Simulation summary

stannic sulfide (SnS2) (No. 227) by PET-MAD-S 1.6 (machine-learned potential) → atomic volume 23.6 A^3/atom
Mg2InVO6 (No. 9), +3% biaxial strain in the (001) plane by PET-OMAD-S (machine-learned potential) → strain energy per atom 9.633 meV/atom, ⟨σ∥⟩ (tension positive) 3.981 GPa
NaGa4 (No. 139), +0.5% uniaxial strain along [001] by DFT-LDA → average DOS within approximately ±0.2 eV of the Fermi level 0.191 states/eV per atom, strain energy per atom 0.170 meV/atom, tension-positive uniaxial stress 0.648 GPa
Au3CuSn4 (No. 10) by PET-OMat-S (machine-learned potential) → heat of formation -0.17 eV per atom
HfSiC2 (No. 156) by HSE06@PBE → calculated smallest valence-to-conduction band gap at the same k-point 1.458 eV
NbWS4 (No. 187), +1.5% biaxial strain in the (0001) plane by DFT (PBE) → average DOS within approximately ±0.2 eV of the Fermi level 0.442 states/eV per atom
Ge4SSe3 (No. 25), at 6 GPa by rev-vdW-DF2 → calculated band-gap energy 0.00 eV; vs measured: GeS0.25Se0.75 (alloy, Pnma): band gap 1.27 eV (nanostructure, diffuse reflectance)
Ni2PAs (No. 187), +1% biaxial strain in the (0001) plane by DFT-LDA → atomic volume 12.8 A^3/atom